Computed values

According to DFT (r2SCAN), Ag₃TiSe₄ (space group P4̄3m) has a magnetization M of 0.00 μB per atom.

At the r2SCAN, Reuss's bound at 300 K level, delta′-niobium nitride (space group P6₃/mmc) shows a r2SCAN-calculated K_Reuss at 300 K of 323.2 GPa. In the lab, NbN (hexagonal epsilon-NbN, P63/mmc) shows a bulk modulus of 360 GPa (powder, synchrotron XRD in diamond-anvil cell).

At the r2SCAN, of the electrons alone, at long wavelengths level, Cu₂ZnGeTeS₃ (space group Cm) shows an optical birefringence of 0.192 and an index of refraction (n) of 3.114.

At the DFT-PBEsol level, Cu2AlBS4 (space group I-4) (temperature: 300) shows a κ_L in the highest-conductivity direction (BTE, PBEsol, 300 K) of 7.95 W/(m·K), a PBEsol-BTE mean phonon thermal conductivity at 300 K neglecting phonon-isotope scattering of 7.72 W/(m·K), a PBEsol-BTE ratio of four-phonon to total scattering for heat-transporting modes at T = 300 K of 9.1 %, a MFP above which phonons contribute half of κ_L at 300 K from the Boltzmann transport equation with PBEsol of 169.0 nm, a lattice thermal conductivity along the a axis at 300 K from the Boltzmann transport equation with the PBEsol functional of 7.52 W/(m·K) and a BTE-calculated LTC parallel to the b axis at 300 K using the PBEsol functional of 7.52 W/(m·K).